First-principles data

Calculations on GaAuSe2 (P-4m2) (lattice fixed to that of AgGaSe2) with DFT (PBEsol) (remark: without LO-TO splitting) yield a highest Γ-point phonon frequency of 248 1/cm.
With DFT (r2SCAN), we obtain for CdScCsF6 (P312) (remark: without LO-TO splitting) a highest Γ-point phonon frequency of 481 1/cm.
Calculations on ZrBaN2 (I-42d) with DFT (r2SCAN) (remark: without LO-TO splitting) yield a highest Γ-point phonon frequency of 785 1/cm.
Calculations on SrB2SiO6 (R-3) (lattice fixed to that of CaB2SiO6) with hybrid DFT (HSE06) (remark: without LO-TO splitting) yield a highest Γ-point phonon frequency of 1344 1/cm.
With HSE06+D3, we obtain for 2H beta-GaSe (remark: without LO-TO splitting) a highest Γ-point phonon frequency of 312 1/cm. When GaSe (P63/mmc) is measured, the highest zone-centre phonon is 306.4 cm⁻¹ (hexagonal layered (beta), single crystal, Raman scattering).
With DFT (PBEsol), we obtain for WSrCd2O6 (C2/m) (remark: without LO-TO splitting) a highest Γ-point phonon frequency of 792 1/cm.
Calculations on MgZn2BaSi2O8 (P-3) with BLYP (remark: without LO-TO splitting) yield a highest Γ-point phonon frequency of 907 1/cm.
With hybrid DFT (HSE06), we obtain for LaCu2InO4 (P-3m1) (remark: without LO-TO splitting) a highest Γ-point phonon frequency of 709 1/cm.